Simulation summary

[r2SCAN] Lu2Ni2Al (Immm): ρ = 9.39 g/cc, signed distance to the hull of all other phases (positive above) = -14 meV/atom, cohesive energy per atom = 4.89 eV/atom, density of states at the Fermi level = 0.53 per eV per atom
[r2SCAN] InHf₃C (Pm-3m, #221): G = 83.1 GPa, Young's modulus = 211 GPa
[r2SCAN+rVV10] PbS3 (P21/m): computed band-gap energy = 0.36 eV
[r2SCAN] SrCdC₂O₆ (R-3, #148): enthalpy of formation = -1.96 eV/atom
[r2SCAN] Li2ZnGeO4 (Pc), (011) surface (remark: may be polar): surface formation energy = 0.97 J/m2
[r2SCAN] dipotassium selenate (K₂SeO₄) (Pnma, #62): volume per atom = 16.9 Å^3/atom [experiment: volume = 17.19 Å³/atom (diffraction)]
[r2SCAN+rVV10] gypsum (CaSO₄·2H₂O): ρ = 2.39 g/cc, signed distance to the hull of all other phases (positive above) = 2 meV/atom, cohesive energy per atom = 4.40 eV/atom [experiment: density = 2.35 g/cm³ (gypsum, powder, pigment, printed as specific gravity)]
[optB86b-vdW] HfSe2S (P21/m): computed band-gap energy = 0.22 eV
[r2SCAN] AlFe₈ (I4/mmm, #139), (101) slab: surface formation energy = 2.34 J/m2
[HSE06] Co₂Sr₃O₆ (R-3c, #167) (remark: the magnetic order is undecided): largest site-resolved magnetic moment = 3.03 Bohr magnetons, saturation magnetization = 0.00 T, energy gain of the FM state over the most stable alternative spin configuration = 0.0 meV per magnetic atom [experiment: saturation moment per atom = 0.4091 μB (powder, in a saturating field, SQUID magnetometry)]
[r2SCAN+U] CrFeMgO₄ (Imma, #74): ρ = 4.39 g/cc, signed distance to the hull of all other phases (positive above) = 21 meV/atom
[HSE06] half-Heusler BiPdSc (F-43m, #216): computed direct band gap = 0.58 eV
[r2SCAN] α-cadmium diphosphide: bulk modulus B_0 = 62 GPa
[r2SCAN] La₃Ba₅S₈ (R-3m, #166): volume per atom = 29.7 Å^3/atom
[r2SCAN+U] HgCrO₅P (C2/c, #15): ρ = 6.41 g/cc, signed distance to the hull of all other phases (positive above) = 4 meV/atom
[r2SCAN] SrSbF₅ (Pbcm, #57): bulk modulus B_0 = 44 GPa
[DD-RSH-CAM with spin-orbit coupling] Ga2SnSiS6 (Fdd2): computed E_g^dir − E_g (DD-RSH-CAM) = 0.00 eV
[r2SCAN] Mg2Rh5GeB2 (P4/mbm): volume per atom = 12.7 Å^3/atom [experiment: volume = 12.61 Å³/atom (diffraction)]
[derived from DFT (r2SCAN)] CdCa₄S₅ (R3m, #160): band gap of the r2SCAN starting point for G0W0 = 2.49 eV
[r2SCAN] Ag₂CaGeSe₄ (P-42m, #111), (001) slab: ionization potential = 5.37 eV
[r2SCAN] Y4Ni2Zn3 (P2/m): magnetization M = 0.00 μB per atom
[r2SCAN, under hydrostatic pressure] Cr₂NaS₄ (P2/m, #10): hydrostatic bulk modulus = 41 GPa
[r2SCAN] PtFe₂ (I4/mmm, #139): enthalpy of formation = -0.20 eV/atom
[r2SCAN+rVV10] Bi₂Sr₄O (I4mm, #107): volume per atom = 31.2 Å^3/atom
[r2SCAN] PbSc₃ (I4/mmm, #139): largest site-resolved magnetic moment = 0.28 Bohr magnetons, saturation magnetization = 0.12 T, magnitude of the spin polarization at the Fermi level = 68 %, energy gain of the FM state over the most stable alternative spin configuration = 5 meV per magnetic atom
[r2SCAN] Rh₇Ba₃B₂ (R-3m, #166): volume per atom = 17.5 Å^3/atom
[r2SCAN] Zn₃NiCa₄ (Pmm2, #25): enthalpy of formation = -0.21 eV/atom
[PBEsol+DMFT at 600 K with a fixed double counting, paramagnetic] Al₂Co₃Ge₂ (Immm, #71): paramagnetic DMFT band gap = 0.0 eV, effective mass enhancement from dynamical mean-field theory = 1.39, Sommerfeld coefficient γ per formula unit from DMFT = 10.0 mJ/(mol K²), DMFT instantaneous local magnetic moment = 1.347 Bohr magnetons, long-time μ_loc (DMFT) = 0.22 Bohr magnetons
[PBEsol+DMFT at 600 K with a fixed double counting, paramagnetic] SnNi₂P (Pnma, #62): paramagnetic DMFT band gap = 0.0 eV, effective mass enhancement from dynamical mean-field theory = 1.18, Sommerfeld coefficient γ per formula unit from DMFT = 3.3 mJ/(mol K²), largest equal-time local moment along one axis in DMFT = 0.99 Bohr magnetons, max. long-lived local moment m_z (DMFT, PM phase) = 0.00 Bohr magnetons
[r2SCAN+rVV10] 2H-indium monoarsenide: bulk modulus B_0 = 60 GPa [experiment: InAs (phase not stated): bulk modulus = 57.9 GPa (293 K, from single-crystal elastic constants)]
[r2SCAN] MnCuTeO₆ (Pc, #7), (010) slab: workfunction = 7.15 eV
[r2SCAN] In₂Te (P-3m1, #164): bulk modulus B_0 = 27 GPa